formula	symmetry	system	method	remark	result	measured
Lu₄Co₂NiZn	R3̄m, No. 166	-	r2SCAN	-	density of states within about 0.2 eV of the Fermi level 0.679 states/eV per atom; shear modulus (Hill average) 48.66 GPa; Young's modulus (Hill average) 125.7 GPa; elastic constant C11 164.9 GPa; elastic constant C12 70.34 GPa; elastic constant C13 66.48 GPa	-
WAlCu	I4mm	-	PBEsol	-	reflectance at 589 nm 57.79 %; extinction coefficient at 589 nm 3.550; refractive index at 193 nm 1.473	-
LaInTeSe	R3m	-	SevenNet-0 (machine-learned potential)	-	shear modulus (Hill average) 12.42 GPa; Young's modulus (Hill average) 32.49 GPa; elastic constant C11 49.72 GPa; elastic constant C12 20.29 GPa; elastic constant C13 20.44 GPa; elastic constant C33 35.69 GPa	-
CdI₂	-	two-dimensional structure	r2SCAN	-	mean electron mass 0.48 electron masses	-
Zr₂IrCo	P4/mmm, No. 123	-	PBEsol+SOC	-	density of states within about 0.2 eV of the Fermi level 0.900 states/eV per atom; largest spin moment on one atom 1.106 μB; largest orbital moment on one atom, in size 0.065 μB	-
ScSCl	R3m, No. 160	-	HSE06+D3	-	calculated smallest direct gap 3.869 eV; shear modulus (Hill average) 6.82 GPa; Young's modulus (Hill average) 18.13 GPa; elastic constant C11 45.39 GPa; elastic constant C12 21.70 GPa; elastic constant C13 8.09 GPa	-
BaRuO₄	I4₁/a, No. 88	-	PBEsol	not the ground state	energy of formation -1.65 eV per atom	-
hexagonal Ta₂N	P3̄1m, No. 162	uniaxially strained by -2.4% along [11̄00]	r2SCAN+SOC	-	volume 13.1 Å³ per atom	-
RbMnBi	P4/nmm	-	PBEsol	not the ground state	net moment 1.49 μB per atom	-
Pd₂Zn₃	P3̄m1, No. 164	(0001) in-plane biaxial strain of +3%	r2SCAN	-	lattice constant a 4.350 Å; lattice constant c 5.054 Å; density 8.198 g/cm³; mean distance to the nearest neighbour 2.529 Å; shortest distance from Zn to its first shell of neighbours 2.504 Å; longest distance from Zn to its first shell of neighbours 3.072 Å	-
LaLuCu₂Ni₂	P3̄m1, No. 164	-	HSE06	-	density of states within about 0.2 eV of the Fermi level 0.370 states/eV per atom	-
HfSnSe4	P-3m1	+2% biaxial strain in the (0001) plane, other dimensions held	r2SCAN+D3(BJ)	-	mean distance to the nearest neighbour 2.706 Å; shortest distance from Sn to its first shell of neighbours 2.723 Å; longest distance from Sn to its first shell of neighbours 2.723 Å	-
YGeTaO₆	P3̄1m, No. 162	-	LDA	doubtful: it includes the strain energy of another functional's geometry	energy relative to the P-31c order 10.57 meV/atom	-
SnGeSi8	Imm2	-	r2SCAN	-	energy of formation 0.07 eV per atom	-
CdZrN₂	I4₁/amd, No. 141	-	PBEsol	-	bulk modulus 182 GPa	-
WMo2S2Se2Te2	P3m1	-2% biaxial strain in the (0001) plane	r2SCAN+D3(BJ)	doubtful: the gap is so narrow that the bands may be crossed or inverted	calculated band gap 0.03 eV	-
ZnCuMo2O8	P-1	-	PBEsol	doubtful: the gap is so narrow that the bands may be crossed or inverted	calculated band gap 0.06 eV	-
CaCu5-type LaNi₅	-	-	PBEsol	-	density 8.753 g/cm³; mean distance to the nearest neighbour 2.489 Å; lattice constant a 4.916 Å; lattice constant c 3.919 Å; mean distance from the La site to its 18 nearest neighbours 3.042 Å	density = 8.3 g/cm³ (CaCu5 type, X-ray density from lattice constants), a = 5.017, c = 3.987 Å (quoted from Buschow and van Mal)
BaMgCu	P4/nmm, No. 129	(001) in-plane biaxial strain of +2%	r2SCAN	-	density of states within about 0.2 eV of the Fermi level 0.759 states/eV per atom; mean in-plane stress, positive in tension 0.399 GPa	-
Mn14CrCo	P4/mmm	at 16 GPa	MACE-MPA-0 (machine-learned potential)	-	volume 10.3 Å³ per atom	-
MgNi₈	I4/mmm, No. 139	↑↓↑↓ spin stacking of (001) planes	r2SCAN	doubtful: it includes the strain energy of another functional's geometry	energy relative to the ferromagnetic start 52.09 meV per Ni atom	-
TlVN₂	Fd3̄m, No. 227	-	PBEsol	-	density 6.852 g/cm³; mean distance to the nearest neighbour 2.179 Å; lattice constant a 8.190 Å; mean distance from the Tl site to its 20 nearest neighbours 3.456 Å	-
Heusler Co₂FeSi	-	-	LDA	-	net moment 1.26 μB per atom	saturation moment per atom = 1.492 μB (L2_1 Heusler, 5 K, SQUID magnetometry)
Gd₂CoAl₄Pb₂	I4/mmm, No. 139	-	PBEsol	-	calculated band gap 0.00 eV	-